First-principles data

When Cl substituting for C (site 3 of 4) in TiHfCN [Pm] (12.5% Cl) is calculated with DFT-r2SCAN, the lattice constant a is 6.358 Å, the lattice constant b is 4.477 Å, the lattice constant c is 7.100 Å, the mean distance from the doped site to its 6 nearest neighbours is 2.481 Å and the change in volume per atom is 2.950 %.
Measurements on HfTiO4 (orthorhombic, Pbcn) find an optical gap of 3.42 eV (film, annealed, indirect allowed transition, XPS Hf:Ti 0.38:0.62, optical absorption). We ran r2SCAN+D3(BJ)-ATM on the (100) surface of HfTiO4 [C2/m] (18.3 Å film) and found that its theoretical band gap is 2.57 eV.
We ran PET-OMAD-S (machine-learned potential) on hexagonal Al₄P₂S₃ [P6̄m2] and found that its volume is 18.6 Å³ per atom.
When WSSe (P3m1) is measured, the optical gap is 1.89 eV (film, 1 layer, 4 K, reflectance contrast and photoluminescence). We ran HSE06@PBE on a sheet of 2H-WSSe [P63mc] (1 layer) and found that its theoretical band gap is 2.37 eV.
We ran DFT-PBEsol on Be substituting for B in Ga5BAs6 [P3m1] (1 in 4) and found that its lattice constant a is 3.935 Å, its lattice constant c is 19.32 Å, its mean distance from the doped site to its nearest neighbour is 2.196 Å and its change in volume per atom is 0.488 %.
We ran PET-OMat-S (machine-learned potential) on Sn substituting for Al (next to 8 Al and 4 Cu) in Cu2Al5 [P-1] (1 in 25) and found that its substitution energy is 1.16 eV.
We ran DFT-PBEsol on a cubic nickel disilicide(111) slab [Fm3̄m] (9.3 Å slab) and found that its surface energy is 1.22 J/m².
We ran DFT-PBE on trigonal ordered Mg₀.₅Zn₀.₅Te [P3m1] and found that its volume is 32.0 Å³ per atom.
We ran DFT-PBEsol on a hexagonal tungsten phosphide(112̄0) slab [P6̄m2] (11.2 Å slab) and found that its surface energy is 2.62 J/m².
Experimentally, bulk RuS2 (Pa-3) has a smallest direct gap of 1.85 eV. When the (001) face of laurite (ruthenium disulfide) (11.2 Å slab) is calculated with DFT-HSE06, the theoretical smallest direct gap is 2.125 eV.
We ran DFT-PBE on hexagonal Nb₅TaN₆ [P6̄2m] (remark: without LO-TO splitting) and found that its highest zone-center phonon frequency is 593 cm⁻¹.
When tetragonal Cu₈PdMg₃ [P4̄m2] is calculated with DFT-PBE, the density of states within about 0.4 eV of the Fermi level is 0.327 states/eV per atom.
We ran DFT-PBE on a monoclinic Fe₂Cr₃(100) slab [C2/m] (17.1 Å slab) (remark: doubtful) and found that its net magnetic moment is 0.64 μB per atom.
We ran DFT-PBEsol on tetragonal PtRu [P4/mmm] (with -1.6% equibiaxial strain applied parallel to (001)) and found that its density of states within about 0.4 eV of the Fermi level is 1.293 states/eV per atom.
When a trigonal Ge₃C(112̄0) slab [P3m1] (3.6 Å slab) is calculated with DFT-PBE, the electron affinity is 4.23 eV.
When a Bi_Nb center (next to 2 S and 4 Se) in monoclinic NbSSe [Pm] (12.5% Bi substitution) is calculated with DFT-r2SCAN, the density of states within about 0.4 eV of the Fermi level is 0.423 states/eV per atom.